PBE run on AlGa₃Sb₄ (#156) finished: mean atomic volume = 30 Å^3/atom
WC run on Cu₂Pt (#139) finished: mean density of states in a window of roughly ±0.2 eV centred on E_F = 0.374 states/eV per atom, ⟨v_F⟩ = 7.891 10⁵ m/s
PET-OMat-S+D3(BJ) (machine-learned potential) run on HfSn3S2Se6 (P3m1), I substituting for Se (site 3 of 6), 1 in 18 finished: substitution energy E_sub = 0.0 eV
PET-MAD-S 1.6 (machine-learned potential) run on Be₂GeLiPb (#129) finished: mean atomic volume = 17 Å^3/atom
PBE run on Hf₄N₅Zr (#71) finished: mean atomic volume = 12 Å^3/atom
LDA run on berndtite (tin disulfide) (#164), isolated sheet, 1L finished: EA = 5.4 eV [observed: SnS2 (P-3m1): electron affinity 4.16 eV (single crystal, 300 K, slight surface contamination, possible band bending, XPS and IPES)]
PBE run on Ba₃Sr (#225) finished: mean density of states in a window of roughly ±0.4 eV centred on E_F = 1.445 states/eV per atom, Hill-averaged shear modulus G_H = 3.36 GPa, Hill-averaged Young's modulus = 8.88 GPa, ΔE_mix vs. Im-3m Sr and Im-3m Ba = 2.489 meV atom⁻¹, Poisson's ratio (Voigt–Reuss–Hill average) = 0.323
PET-OMat-S (machine-learned potential) run on EuN₂Sn (#156) finished: second-order elastic constant C44 = 16.85 GPa, Poisson's ratio (Voigt–Reuss–Hill average) = 0.395, polycrystalline longitudinal sound velocity = 4.013 km s⁻¹, shear sound speed (polycrystalline) = 1.671 km s⁻¹, Debye temperature Θ_D from the average sound velocity = 212.9 K
r²SCAN run on CN₂Ta₂W (#38), (010) surface, 8.8 Å thick layer finished: surface energy γ = 3.6 J/m2
PBE run on Cs₂TeCl₆ (cesium tellurium chloride) (#225), Mo_Te, site fraction 1/4 (remark: doubtful) finished: calculated widest DOS gap near the Fermi level E_F = 1.218 eV [observed: undoped Cs2TeCl6 (Fm-3m): optical gap 3.15 eV (powder, 300 K, UV-vis absorption)]
PBE run on anti-NiAs-type niobium nitride, (11-20) surface, 6.0 Å thick layer finished: surface energy γ = 2.5 J/m2
PBEsol run on CGe₅ (#119), V_Ge⁰ (site 2 of 3), calculated in a cell of 30 atoms finished: mean radial displacement of the defect's first coordination shell (positive outward) = -0.393 Å, maximum atomic displacement in the host lattice = 0.534 Å